Simulation summary

Within DFT (PBE), wurtzite-derived magnesium germanium nitride (-1.5% biaxial strain in the (001) plane) is found to have a cell length a of 5.466 angstrom, a b lattice parameter of 6.559 angstrom, a unit-cell edge length c of 5.269 angstrom, a mass density of 4.393 g cm⁻³, an average nearest-neighbor distance ⟨dNN⟩ of 1.916 angstrom and a minimum first-shell distance around Ge of 1.862 angstrom. Measurements on MgGeN2 (wurtzite-derived orthorhombic, Pna21) find a = 5.494, b = 6.611, c = 5.166 Å (powder, on the paper's own axes). Measurements on unstrained MgGeN2 (Pna21) find a density of 4.41 g/cm³ (X-ray density, X-ray powder diffraction). monoclinic ZnCd3S4 (space group Cm, No. 8) (+2% uniaxial strain along [001]) was studied in DFT (PBEsol), where its cell length a equals 14.92 angstrom, its b lattice parameter equals 3.983 angstrom, its unit-cell edge length c equals 7.130 angstrom, its mass density equals 4.728 g cm⁻³, its average nearest-neighbor distance ⟨dNN⟩ equals 2.426 angstrom and its minimum first-shell distance around S equals 2.346 angstrom. Within DFT (PBE), monoclinic Si2GeP4 (space group P2_1/m, No. 11) is found to have a cell length a of 9.783 angstrom, a b lattice parameter of 3.728 angstrom, a unit-cell edge length c of 9.930 angstrom, a mass density of 2.661 g cm⁻³, an average nearest-neighbor distance ⟨dNN⟩ of 2.272 angstrom and a lattice angle β of the conventional cell of 119.4 degrees. Within DFT (PBE), Nb7Co6 (space group R-3m) (+3% biaxial strain in the (0001) plane) is found to have a cell length a of 5.120 angstrom, a unit-cell edge length c of 25.46 angstrom, a mass density of 8.652 g cm⁻³, an average nearest-neighbor distance ⟨dNN⟩ of 2.555 angstrom, a minimum first-shell distance around Co of 2.489 angstrom and a first-shell Co bond distance (max.) of 3.069 angstrom.